At the DFT (PBEsol) level, Ru3PtNi3Ge4 [P3m1] (-1.5% isotropic strain within the (0001) plane) shows a volume of 13.5 Å³/atom. According to DFT (PBEsol), BaLuO2I [Cmcm] has a volume of 23.9 Å³/atom. According to r2SCAN meta-GGA, HfTi2SiO8 [C2/m] has a volume of 10.2 Å³/atom. At the SevenNet-0 (machine-learned potential) level, Ti2YScO6 [P3m1] (at 1.5 GPa) shows a volume of 11.3 Å³/atom. At the LAK level, HfTa4C5 (tetratantalum hafnium pentacarbide) [C2/m] shows a volume of 11.6 Å³/atom. According to r2SCAN meta-GGA, ordered KTa0.5Nb0.5O3 [P4/mmm] has a volume of 12.7 Å³/atom. According to MACE-MPA-0 (machine-learned potential), HfNaTeSe [R3m] (at 8 GPa) has a volume of 22.1 Å³/atom. According to DFT (PBEsol), MgCdNF [P3m1] has a volume of 15.3 Å³/atom. According to PBE+D3(BJ), SrPbF4 [P4/nmm] has a volume of 16.6 Å³/atom. According to DFT (PBEsol), ordered Ga0.5In0.5YN2 [P4/mmm] has a volume of 13.0 Å³/atom. At the CHGNet 0.3.0 (machine-learned potential) level, MgZrO3 (magnesium zirconium trioxide) [Cm] shows a volume of 12.5 Å³/atom. At the BLYP level, zincblende tin monocarbide (uniaxial strain ε = -1.6% along [110]) shows a volume of 17.6 Å³/atom. According to PET-MAD-S 1.6 (machine-learned potential), alpha′-Ag3In [Pm-3m] has a volume of 18.4 Å³/atom. Measurements on Ag3In (Pm-3m) find a volume of 17.79 Å³/atom (diffraction). According to SevenNet-l3i5 (machine-learned potential), HfSi2O6 [C2] has a volume of 16.2 Å³/atom. At the MACE-MPA-0 (machine-learned potential) level, Zn3P2O8 [C2/c] (uniaxial strain ε = -2.4% along [001]) shows a volume of 13.6 Å³/atom. In the lab, unstrained Zn3P2O8 (C2/c) shows a volume of 12.80 Å³/atom (diffraction). According to r2SCAN+D4, In2AlP2As [P3m1] has a volume of 24.5 Å³/atom. At the rigid-ion Morse (force field) level, Sc2O3 [R-3c] (at 2 GPa) shows a volume of 11.6 Å³/atom. In the lab, Sc2O3 (Ia-3) at ambient pressure shows a volume of 11.92 Å³/atom (diffraction). According to rev-vdW-DF2, hexagonal molybdenum(IV) telluride has a volume of 25.3 Å³/atom. As measured, MoTe2 (P63/mmc) has a volume of 24.96 Å³/atom (diffraction). At the PBE+D3(BJ) level, TiSn3Se8 [C2/m] (+2% isotropic strain within the (100) plane) shows a volume of 24.7 Å³/atom. According to GFN1-xTB (tight binding), Ge3C [P3m1] has a volume of 18.4 Å³/atom. According to PET-OMat-S (machine-learned potential), WZrC2 [R-3m] has a volume of 11.6 Å³/atom. At the DFT (PBE) level, PbCdS2 [P3m1] shows a volume of 30.7 Å³/atom. At the DFT (PBE) level, ordered InSb0.25As0.75 [P-43m] (+3% isotropic strain within the (001) plane) shows a volume of 32.1 Å³/atom. According to PET-OMat-S (machine-learned potential), InGaAl2O6 [R3] has a volume of 10.1 Å³/atom.